Computed values

Q: What does HSE06@PBE give for As substituting for O (site 4 of 10) in LaYGeO5 (Pc) (1 in 20)?
A: The theoretical largest energy gap near the Fermi level is 1.902 eV, the theoretical occupied-unoccupied gap is 1.373 eV, the cell spin magnetic moment is 1 μ_B and the largest local magnetic moment (spin contribution) is 0.260 μ_B.

Q: What does DFT (PBE) give for the neutral V<sub>Cd</sub> defect in zinc-blende CdTe (32 atoms per supercell) (remark: doubtful: the moment doesn't fit the electron count, so bands are partly filled on this k-mesh)?
A: The theoretical largest energy gap near the Fermi level is 1.004 eV and the theoretical occupied-unoccupied gap is 0.000 eV.
In the lab, undoped CdTe (cubic, F-43m) shows a band gap of 1.44 eV (direct).

Q: What does PBE+D4 give for CsRbO<sub>6</sub>Cl<sub>2</sub> (R3m) (remark: doubtful: it relaxed to a cell whose proportions differ from the given one's by over 8%)?
A: The theoretical largest energy gap near the Fermi level is 5.067 eV and the theoretical occupied-unoccupied gap is 5.067 eV.

Task: estimate the MS2 result for WMo<sub>3</sub>S<sub>4</sub>Se<sub>4</sub> (Cm).
Answer: theoretical largest energy gap near the Fermi level 0.879 eV and theoretical occupied-unoccupied gap 0.879 eV

Task: estimate the HSE06@PBE result for the Se<sub>S</sub> defect in SnS<sub>2</sub> (I4<sub>1</sub>/amd) (site fraction 1/16).
Answer: theoretical largest energy gap near the Fermi level 1.847 eV and theoretical occupied-unoccupied gap 1.847 eV
In experiments on SnS2 (P-3m1), the band gap is 2.2 eV (n-type).

Q: What does HSEsol give for the P<sub>As</sub> defect (site 5 of 6) in In<sub>5</sub>AlAs<sub>6</sub> (Cm) (site fraction 1/18)?
A: The theoretical largest energy gap near the Fermi level is 0.631 eV and the theoretical occupied-unoccupied gap is 0.631 eV.

Task: estimate the vdW-DF-C09 result for the Y<sub>Ca</sub> defect (site 1 of 3) in CaZnO<sub>2</sub> (P3m1) (site fraction 1/12) (remark: doubtful: the moment doesn't fit the electron count, so bands are partly filled on this k-mesh).
Answer: theoretical largest energy gap near the Fermi level 1.358 eV and theoretical occupied-unoccupied gap 0.000 eV

Q: What does HSE06@PBE give for cubic perovskite LiBaF<sub>3</sub>?
A: The theoretical largest energy gap near the Fermi level is 8.775 eV and the theoretical occupied-unoccupied gap is 8.775 eV.
Experiment gives it a band gap of 9.8 eV.

Task: estimate the HSE06@PBE result for B1 LiBr.
Answer: theoretical largest energy gap near the Fermi level 6.123 eV and theoretical occupied-unoccupied gap 6.123 eV
When LiBr (Fm-3m) is measured, the band gap is 7.9 eV.

Task: estimate the PBE0@PBE result for Ga<sub>2</sub>BP<sub>3</sub> (Pm).
Answer: theoretical largest energy gap near the Fermi level 2.154 eV and theoretical occupied-unoccupied gap 2.154 eV

Q: What does hybrid DFT (HSE06) give for the Sn<sub>V</sub> defect in Na<sub>3</sub>VO<sub>4</sub> (I-42m) (doped at 1 in 4, biaxially strained by +2.4% in the (001) plane)?
A: The theoretical largest energy gap near the Fermi level is 4.217 eV, the theoretical occupied-unoccupied gap is 0.471 eV, the cell spin magnetic moment is 1 μ_B and the largest local magnetic moment (spin contribution) is 0.226 μ_B.

Task: estimate the PBE+D3 result for Mg<sub>2</sub>SnSiN<sub>4</sub> (Pc).
Answer: theoretical largest energy gap near the Fermi level 2.463 eV and theoretical occupied-unoccupied gap 2.463 eV

Task: estimate the hybrid DFT (HSE06) result for Cl substituting for S (site 1 of 3) in Cd5S3Se2 (R3m) (16.7% Cl) (remark: doubtful: the moment doesn't fit the electron count, so bands are partly filled on this k-mesh).
Answer: theoretical largest energy gap near the Fermi level 0.309 eV, theoretical occupied-unoccupied gap 0.000 eV, cell spin magnetic moment 0.778 μ_B and largest local magnetic moment (spin contribution) 0.181 μ_B

Q: What does DFT (PBE) give for the neutral V<sub>Ge</sub> defect in GeSiN<sub>2</sub>O (Cm) (30 atoms per supercell)?
A: The theoretical largest energy gap near the Fermi level is 2.746 eV and the theoretical occupied-unoccupied gap is 0.146 eV.

Task: estimate the DFT (PBE) result for the neutral Mn<sub>i</sub> defect in MnS (Cmc2<sub>1</sub>) (32 atoms per supercell).
Answer: theoretical largest energy gap near the Fermi level 0.428 eV and theoretical occupied-unoccupied gap 0.188 eV

Q: What does WC give for In<sub>3</sub>GaP<sub>4</sub> (Amm2)?
A: The theoretical largest energy gap near the Fermi level is 0.447 eV and the theoretical occupied-unoccupied gap is 0.447 eV.
Measurements on In0.75Ga0.25P (P63mc) find a band gap of 1.6 eV (nanostructure, 10 K, photoluminescence assigned to band-to-band emission).

Q: What does mBJ give for the Al<sub>Ga</sub> defect in chalcopyrite LiGaTe<sub>2</sub> (site fraction 1/10)?
A: The theoretical largest energy gap near the Fermi level is 2.370 eV and the theoretical occupied-unoccupied gap is 2.370 eV.
Experimentally, undoped LiGaTe2 (chalcopyrite, I-42d) has a band gap of 2.31 eV.

Q: What does DFT (PBEsol) give for the Ni<sub>Ti</sub> defect in Sr<sub>3</sub>HfTi<sub>2</sub>O<sub>9</sub> (P-3m1) (site fraction 1/4)?
A: The theoretical largest energy gap near the Fermi level is 1.220 eV and the theoretical occupied-unoccupied gap is 1.220 eV.

Q: What does DFT (PBE) give for the neutral Al<sub>Cd</sub> defect in defect chalcopyrite CdAl<sub>2</sub>Te<sub>4</sub> (I-4) (35 atoms per supercell)?
A: The theoretical largest energy gap near the Fermi level is 1.520 eV and the theoretical occupied-unoccupied gap is 0.000 eV.

Task: estimate the hybrid DFT (HSE06) result for InAs (P3m1) (at a (0001) biaxial strain of +2%).
Answer: theoretical largest energy gap near the Fermi level 0.406 eV and theoretical occupied-unoccupied gap 0.406 eV
As measured, unstrained InAs (zincblende, F-43m) has a band gap of 0.35 eV (298 K, direct).

Q: What does DFT (PBE) give for a neutral Si vacancy (site 2 of 2) in LaSi2NbO8 (I-4m2) (36-atom cell)?
A: The theoretical largest energy gap near the Fermi level is 1.339 eV and the theoretical occupied-unoccupied gap is 1.339 eV.

Q: What does DFT (PBE) give for the neutral V<sub>Zr</sub> defect in HfZrO<sub>4</sub> (Pban) (24 atoms per supercell)?
A: The theoretical largest energy gap near the Fermi level is 3.239 eV and the theoretical occupied-unoccupied gap is 0.099 eV.

Task: estimate the HSE06@PBE result for a neutral Li vacancy in a sheet of LiOH (24-atom cell).
Answer: theoretical largest energy gap near the Fermi level 3.334 eV, theoretical occupied-unoccupied gap 2.339 eV, cell spin magnetic moment 1 μ_B and largest local magnetic moment (spin contribution) 0.288 μ_B

Q: What does DFT (PBEsol) give for a neutral Nb vacancy in Li2TaNbO6 (R3) (40-atom cell)?
A: The theoretical largest energy gap near the Fermi level is 2.178 eV and the theoretical occupied-unoccupied gap is 0.000 eV.